| formula | space group | system | method | remark | result | experiment |
|---|---|---|---|---|---|---|
| Mg2ZnO3 | P4/nmm | - | DFT (r2SCAN) | - | isotropic average of the lattice thermal conductivity tensor at 300 K 15.47 W/(m K); κ_lat ⊥ c at 300 K 17.74 W/(m K); c-axis lattice thermal conductivity at 300 K 10.94 W/(m K); κl,avg (300 K, no isotope scattering) 15.91 W/(m K) | - |
| Ca2Pd2Si | Immm, No. 71 | - | r2SCAN+SOC | - | formation energy from the elements -0.8 eV per atom | - |
| high-pressure hexagonal Li2CO3 | - | - | DFT (LDA) | - | theoretical band-gap energy 3.7 eV | Li2CO3 (C2/c): optical gap 7.5 eV (roughly, between 7.1 and 7.6 eV by the onset's assumed shape, at 295 K, by reflection electron energy loss spectroscopy) |
| ordered Hg0.25Zn0.5Cd0.25S0.25Se0.75 | Cm, No. 8 | +1.5% biaxial strain in the (001) plane | DFT (PBEsol) | - | softest optical mode frequency at q = 0 (negative if unstable) 28.70 cm⁻¹ | - |
| PdCl4 | I41md, No. 109 | - | r2SCAN+SOC | - | electronic density of states near the Fermi level (within about 0.4 eV) 0.704 states/eV per atom | - |
| MnPd2Pb | Fm-3m, No. 225 | on the lattice of MnPd2Sn | hybrid DFT (HSE06) | - | theoretical band-gap energy 0.0 eV | - |
| ordered Cd0.5Zn0.5In2O4 | R3m, No. 160 | - | DFT (LDA) | - | theoretical smallest valence-to-conduction band gap at the same k-point 0.382 eV | - |
| KScHf2O6 | Imm2 | - | AM05 | - | hole eff. mass (directional harmonic avg.) 1.144 mₑ | - |
| FrCs2I2Br | Cm, No. 8 | - | DFT (PBEsol) | - | bulk modulus 10 GPa | - |
| WC-type ZrSe | P-6m2, No. 187 | - | hybrid DFT (HSE06) | doubtful: it includes the strain energy of another functional's geometry | formation energy from the elements -1.6 eV per atom | - |
| CaLi2SiSTe3 | Cm, No. 8 | - | mBEEF | doubtful: it relaxed to a cell whose proportions differ from the given one's by over 8% | hole eff. mass (directional harmonic avg.) 0.892 mₑ | - |
| ordered Y3Zn2Al0.5Ga0.5 | C2/m, No. 12 | - | hybrid DFT (HSE06) | - | electronic density of states near the Fermi level (within about 0.4 eV) 0.568 states/eV per atom | - |
| BaCu2GeS4 | P3121, No. 152 | at 1 GPa | DFT (r2SCAN) | - | lattice parameter a 6.194 Å; c 15.39 Å; ρ 4.533 g cm⁻³; average nearest-neighbour interatomic distance 2.366 Å; shortest Ba–neighbor distance in the first coordination shell 3.141 Å; d_max from Ba to its first coordination shell 3.978 Å | BaCu2GeS4 (P3121) at ambient pressure: a = 6.209 Å (single crystal, 296 K, single-crystal X-ray diffraction); BaCu2GeS4 (trigonal) at ambient pressure: density 4.32 g/cm³ (experimental density) |
| AlB3N4 | P-43m, No. 215 | -3% uniaxial strain along [111] | DFT (PBEsol) | - | volume per atom 7 Å³/atom | - |
| TiZn2Si | P4/mmm, No. 123 | - | PET-OMat-S (machine-learned potential) | without LO-TO splitting | highest-frequency Γ mode without LO–TO splitting 315 cm⁻¹ | - |
| YFI2 | P63/mmc | +3% biaxial strain in the (11-20) plane | HSE06+BSE | - | binding energy of the lowest zero-momentum exciton 0.551 eV; optical gap (lowest bright exciton) 3.036 eV; n at 589 nm including e–h interaction 2.248 | - |
| wurtsalt ZnZrN2 | P3m1, No. 156 | - | PET-OMAD-S (machine-learned potential) | - | formation energy from the elements -1.1 eV per atom | - |
| Al2BiSbTe4 | P2/m, No. 10 | - | DFT (LDA) | - | volume per atom 27 Å³/atom | - |
| BaSrCa2P2O | I4mm, No. 107 | -1% uniaxial strain along [001] | MACE-MPA-0 (machine-learned potential) | - | volume per atom 25 Å³/atom | - |
| FeRuAl4 | Cmmm, No. 65 | - | DFT (LDA) | - | electronic density of states near the Fermi level (within about 0.4 eV) 0.309 states/eV per atom; energy of mixing ΔE_mix (reference states: RuAl2 and FeAl2, both in space group I4/mmm) 20.91 meV atom⁻¹ | - |
| SrNiCuZn | R3m | - | DFT (PBEsol) | doubtful | unscreened plasma frequency along c 2.715 eV; out-of-plane (c-axis) ρλ product 30.03 10⁻¹⁶ Ω m² | - |
| CuAu2AsS4 | I-42m | on the lattice of CuAu2AsSe4 | MACE-MPA-0 (machine-learned potential) | - | softest optical mode frequency at q = 0 (negative if unstable) -69.63 cm⁻¹ | - |
| SbRh3 | Pm-3m | - | rVV10 | - | formation energy from the elements -0.2 eV per atom | - |
| TaNb2P3 | Imm2, No. 44 | - | HISS | - | volume per atom 16 Å³/atom | - |